Formula; Space group; Case; measured; Functional; Remark; Result
Rb2PbBr4; C2/m; -; -; PET-OMat-S (machine-learned potential); doubtful: it relaxed to a cell whose proportions differ from the given one's by over 8%; min. optical phonon freq. at Γ (imag. as negative) 35.86 cm-1
tetradymite-type Sb2SeTe2; -; +3.6% shear strain between [1-100] and [0001]; -; PET-MAD-S 1.6+D3(BJ) (machine-learned potential); -; "E_strain 1.888 meV atom⁻¹; σ_shear 0.522 GPa"
Cu2SnTe3; Cc; Cc order; -; GGA-PBEsol; -; V/N 28.0 A^3/atom
CrB-type tantalum monoboride; -; +1% biaxial strain in the (001) plane; unstrained TaB (Cmcm): volume 11.21 Å³/atom (diffraction); GGA-PBEsol; -; V/N 11.3 A^3/atom